## ilmenite-type ZnTiO3, Ir substituting for Zn (Ir_Zn), sublattice concentration 1/14
DFT (r2SCAN) results
a-axis length: 5.079 Å
unit-cell edge length c: 13.87 Å
⟨d⟩ from the doped site to its 6 NNs: 2.064 Å
ΔV/V (per-atom volumes): 0.273 %

## orthorhombic CoSe2 (Pnnm), Mg substituting for Co, 1 in 8
DFT (r2SCAN) results
a-axis length: 4.920 Å
b-axis length: 5.889 Å
unit-cell edge length c: 3.652 Å
⟨d⟩ from the doped site to its 6 NNs: 2.591 Å
ΔV/V (per-atom volumes): 3.740 %

## TlPO4 (Cmcm), Cd substituting for Tl, 1 in 6
DFT (r2SCAN) results
a-axis length: 5.434 Å
b-axis length: 8.112 Å
unit-cell edge length c: 7.128 Å
⟨d⟩ from the doped site to its 6 NNs: 2.284 Å
ΔV/V (per-atom volumes): -0.229 %

## Y3Ag3SnSe8 (R-3m, No. 166), Pb substituting for Ag (Pb_Ag), sublattice concentration 1/6
DFT (r2SCAN) results
a-axis length: 8.221 Å
unit-cell edge length c: 20.03 Å
⟨d⟩ from the doped site to its 6 NNs: 3.013 Å
ΔV/V (per-atom volumes): 2.276 %

## YPd2Cu (Fmmm)
DFT (r2SCAN) results
a-axis length: 5.920 Å
b-axis length: 5.914 Å
unit-cell edge length c: 7.742 Å
ρ: 8.950 g cm⁻³
mean nearest-neighbour distance: 2.850 Å
Y–neighbour distance averaged over the 12 closest atoms: 2.886 Å

## WMo3S6Se2 (Imm2, No. 44)
r2SCAN+rVV10 results
a-axis length: 3.206 Å
b-axis length: 25.29 Å
unit-cell edge length c: 5.547 Å

## TaNbSi3C5 (P3m1)
DFT (r2SCAN) results
a-axis length: 3.186 Å
unit-cell edge length c: 13.57 Å

## Ti2AlC MAX phase (P63/mmc, No. 194)
DFT (r2SCAN) results
a-axis length: 3.057 Å
unit-cell edge length c: 13.72 Å
expt.: a = 3.04, c = 13.6 Å (powder, XRD)

## VPd3 (Pm-3m), Fe substituting for V, 1 in 8
DFT (r2SCAN) results
a-axis length: 3.879 Å
⟨d⟩ from the doped site to its 12 NNs: 2.748 Å
ΔV/V (per-atom volumes): -0.095 %

## Ni6Ge2Si (P-62m, No. 189), Fe substituting for Ni (Fe_Ni) (13-fold site), sublattice concentration 1/18
DFT (PBEsol) results
a-axis length: 6.474 Å
unit-cell edge length c: 2.795 Å
⟨d⟩ from the doped site to its 13 NNs: 2.577 Å
ΔV/V (per-atom volumes): -0.039 %

## Mo2S2SeTe, I substituting for S (I_S) (site 1 of 2) in a sheet, sublattice concentration 1/12
DFT (r2SCAN) results
a-axis length: 3.334 Å
b-axis length: 5.772 Å
height difference Δz between the highest and lowest atoms: 3.630 Å
⟨d⟩ from the doped site to its 3 NNs: 2.776 Å
ΔA_atom/A_atom: 1.925 %

## VIr2Te6 (C2/m, No. 12)
DFT (r2SCAN) results
a-axis length: 20.06 Å
b-axis length: 4.050 Å
unit-cell edge length c: 5.551 Å
ρ: 8.847 g cm⁻³
mean nearest-neighbour distance: 2.661 Å
lattice angle β of the conventional cell: 91.17 deg

## MgPd2Ga (Fm-3m, No. 225)
DFT (r2SCAN) results
a-axis length: 6.199 Å
ρ: 8.556 g cm⁻³
mean nearest-neighbour distance: 2.684 Å
minimum atomic pair distance r_min: 2.684 Å

## Mg4Pt2PdIn (C2/m, No. 12)
DFT (PBEsol) results
a-axis length: 7.846 Å
b-axis length: 4.540 Å
unit-cell edge length c: 7.917 Å
ρ: 8.839 g cm⁻³
mean nearest-neighbour distance: 2.704 Å
In–neighbour distance averaged over the 14 closest atoms: 2.999 Å

## cubic HgTe (F-43m, No. 216)
DFT (r2SCAN) results
a-axis length: 6.580 Å
expt.: a = 6.461 Å (zinc-blende)

## Cd2Zn3Se2Te3 (Cm, No. 8)
DFT (r2SCAN) results
a-axis length: 14.28 Å
b-axis length: 4.328 Å
unit-cell edge length c: 10.58 Å

## Cu2Ge (P4/nmm, No. 129)
DFT (r2SCAN) results
a-axis length: 3.703 Å
unit-cell edge length c: 5.937 Å
ρ: 8.149 g cm⁻³
mean nearest-neighbour distance: 2.461 Å
Ge–neighbour distance averaged over the 9 closest atoms: 2.566 Å

## AgS2 (Fmmm)
r2SCAN+D3(BJ) results
a-axis length: 3.709 Å
b-axis length: 10.52 Å
unit-cell edge length c: 12.69 Å
ρ: 4.617 g cm⁻³
mean nearest-neighbour distance: 2.201 Å
average spacing between neighboring layers: 6.343 Å

## Ca2Al2O5 (Ima2), Pd substituting for Al (4-fold site), 1 in 8
DFT (r2SCAN) results
a-axis length: 14.92 Å
b-axis length: 5.317 Å
unit-cell edge length c: 5.206 Å
⟨d⟩ from the doped site to its 4 NNs: 2.009 Å
ΔV/V (per-atom volumes): 1.705 %

## In2Al8As5Sb5 (P1, No. 1), Si substituting for As (Si_As) (site 2 of 5), sublattice concentration 1/10
DFT (r2SCAN) results
a-axis length: 4.211 Å
b-axis length: 7.388 Å
unit-cell edge length c: 17.60 Å
⟨d⟩ from the doped site to its 4 NNs: 2.449 Å
ΔV/V (per-atom volumes): -0.049 %

## Ag2CO3 (P21/m), Sb substituting for Ag, 1 in 12
DFT (PBEsol) results
a-axis length: 3.355 Å
b-axis length: 9.607 Å
unit-cell edge length c: 5.457 Å
⟨d⟩ from the doped site to its 3 NNs: 2.297 Å
ΔV/V (per-atom volumes): 12.63 %

## NiB (Cmcm, No. 63), Se substituting for B (Se_B), sublattice concentration 1/12
DFT (r2SCAN) results
a-axis length: 3.039 Å
b-axis length: 7.411 Å
unit-cell edge length c: 3.031 Å
⟨d⟩ from the doped site to its 2 NNs: 2.098 Å
ΔV/V (per-atom volumes): 8.049 %

## Sc4ZrRu5 (P4/mmm, No. 123)
DFT (r2SCAN) results
a-axis length: 3.211 Å
unit-cell edge length c: 16.00 Å
ρ: 7.813 g cm⁻³
mean nearest-neighbour distance: 2.763 Å
minimum atomic pair distance r_min: 2.753 Å

## V3W2Al (P4/mmm, No. 123)
DFT (r2SCAN) results
a-axis length: 3.123 Å
unit-cell edge length c: 8.862 Å